First-principles data

PBEsol predicts that Ga2Al2SnO8 (C2/m) (+1% biaxial strain in the (100) plane) has a calculated smallest direct gap of 2.780 eV.
PW91 gives Na2Mg2CS (P4mm) (+1.5% biaxial strain in the (001) plane, other dimensions held) a calculated smallest direct gap of 0.831 eV.
Experiment gives Al0.5Ga1.5O3 (alloy, monoclinic beta, C2/m) a band gap of 5.15 eV (film, XPS energy loss onset). RPBE predicts that Ga3AlO6 (Cm) (+2% uniaxial strain along [010], other dimensions held) has a calculated smallest direct gap of 2.677 eV.
HSE06@PBE gives beta-Li3N (P63/mmc) a calculated smallest direct gap of 3.334 eV.
HSE06@PBE predicts that NaLi2F3 (I4/mmm) (+1% uniaxial strain along [001]) has a calculated smallest direct gap of 9.461 eV.
HSE06 predicts that MgCd2ZnO4 (P3m1) (+1.2% biaxial strain in the (10-10) plane) has a calculated smallest direct gap of 1.463 eV.
GW (G₀W₀@LDA) gives WMoSSe3 (P3m1) (+4.5% shear strain between [1-100] and [11-20]) (remark: doubtful) a calculated smallest direct gap of 1.393 eV.
HSE06+D3(BJ) gives scandium orthotantalate (Pnc2) (+0.8% uniaxial strain along [001]) a calculated smallest direct gap of 5.231 eV.